DFT results

Heusler Co2GaMn, double counting: fixed, bands: pbesol, kelvin: 600; PBEsol+DMFT at 600 K with a fixed double counting, paramagnetic; charge gap of the paramagnetic DMFT solution: 0.0 eV; long-lived local magnetic moment (DMFT): 3.29 Bohr magnetons; instantaneous on-site magnetic moment m_inst (DMFT): 3.5 Bohr magnetons; vs expt.: Co2GaMn (L2_1 full Heusler, Fm-3m): band gap = 0 eV (metallic, no gap)
Ba2Mn2O5 (C2), (11-1) surface; r²SCAN (remark: may be polar); specific surface energy: 0.99 J m⁻²
Hf2N4V (P63/mmc); r2SCAN+rVV10 (remark: the magnetic order is undecided); net magnetic moment μ: 0.13 Bohr magnetons per atom
Nb3O (R-3c); r²SCAN; E_f: -0.97 eV atom⁻¹
B2Cs26P6Te7 (P-3); r²SCAN; ρ: 4.07 g/cc; decomposition energy ΔEd (compound minus competing phases): 83 meV atom⁻¹; energy of cohesion: 2.40 eV atom⁻¹
(001) Hg2NbV5 surface (P-4m2); r²SCAN; specific surface energy: 1.94 J m⁻²
BO6Sn2V (P21/c); r2SCAN+rVV10; μ0M: 0.00 T; energy gain of the FM state over the most stable alternative spin configuration: -6 meV per magnetic atom
Fe2Ga2VO8 (Cm); r2SCAN+U; cell volume per atom: 11.3 Å^3/atom
Cr2Ho2O7 (P1); r2SCAN+U (remark: 4f moments left out); net magnetic moment μ: 0.36 Bohr magnetons per atom
(701) Ni3Pt4 surface (Immm); r²SCAN; specific surface energy: 1.74 J m⁻²
C2Cs9I7N2 (Immm); r²SCAN; cell volume per atom: 50.7 Å^3/atom
NaSr6Ni3O12 (R32); r²SCAN; computed energy gap: 0.59 eV
Ti5NiN (C2/m); r²SCAN; E_f: -0.74 eV atom⁻¹
YBiIn2O6 (P31m); r2SCAN+rVV10; computed minimum direct energy gap: 1.73 eV
MoO4Sn2 (Pbcn); r2SCAN+rVV10; computed minimum direct energy gap: 0.39 eV
CaTiP2O6 (P312); r2SCAN+U; E_f: -2.67 eV atom⁻¹